We ran a Pourbaix diagram (r2SCAN, with tabulated energies of ions and oxides) on Mg2Cr3N5 [R-3m] (pH: 7) and found that its ΔG_pbx (pH 7, 0 V) is 1.26 eV atom⁻¹, its atomic fraction lost to dissolution or gas evolution at pH 7 and 0 V (excluding O and H) is 70 % and its volume of oxygen-bearing solid decomposition products relative to the original volume at 0 V and pH 7 is 0.8.
We ran a Pourbaix diagram (r2SCAN, with tabulated energies of ions and oxides) on Y12ScMg45 [R3m, #160] (pH: 7) and found that its ΔG_pbx (pH 7, 0 V) is 4.61 eV atom⁻¹, its atomic fraction lost to dissolution or gas evolution at pH 7 and 0 V (excluding O and H) is 98 % and its volume of oxygen-bearing solid decomposition products relative to the original volume at 0 V and pH 7 is 0.0.